* Ag8 Au2 In1 Sb1 (space group C2/m), at 10 GPa: HSE12 computed VBM–CBM gap 0.00 eV
* B1 Pt1 (space group P4/nmm): r2SCAN meta-GGA phonon contribution to the c-axis resistivity at 300 K 30.56 uOhm cm, electron-phonon coupling constant λ 0.798
* Ag4 S3 Se1 Sn2 Te2 (space group P1): r2SCAN meta-GGA E<sub>f</sub> -0.25 eV atom⁻¹
* Al1 Bi2 O6 Sc1 (space group R3): TM E<sub>f</sub> -2.37 eV atom⁻¹
* Sc2O3 (space group Pbcn), on the lattice of In2O3: DFT-LDA computed E<sub>g</sub> (direct) 3.430 eV [experiment: unstrained Sc2O3 (cubic, Ia-3): band gap 6.0 eV]
* Ga1 In3 Te6 (space group R3): DFT (PBEsol) density of states N(E) averaged over approximately E<sub>F</sub> ± 0.2 eV 0.161 states/eV per atom
* Au1 La1 Sb1 (space group P3m1): r2SCAN meta-GGA V/N 27.3 Å³/atom [experiment: Au1 La1 Sb1 (P63/mmc): volume 26.13 Å³/atom (295 K, diffraction)]
* GaAl3N4 (space group P3m1), at 10 GPa: DFT (PBEsol) (remark: without LO-TO splitting) highest-frequency Γ mode without LO–TO splitting 847 1/cm
* AcGaF6 (space group R-3m), at 8 GPa: r2SCAN meta-GGA computed E<sub>g</sub> (direct) 7.592 eV
* Ni3 Si1 (space group Pm-3m): r2SCAN meta-GGA (remark: doubtful) bulk resistivity at room temperature 35.9 uOhm cm [experiment: resistivity 90 μΩ cm (295 K, upper end of the range 80–90 quoted in a review's table)]
* Al1 Ga5 Sb6 (space group C222): HSE06 hybrid DFT effective mass of electrons 0.05 m0
* Al1 As2 Ga1 In2 Sb2 (space group Pm): HSE06 hybrid DFT V/N 28.6 Å³/atom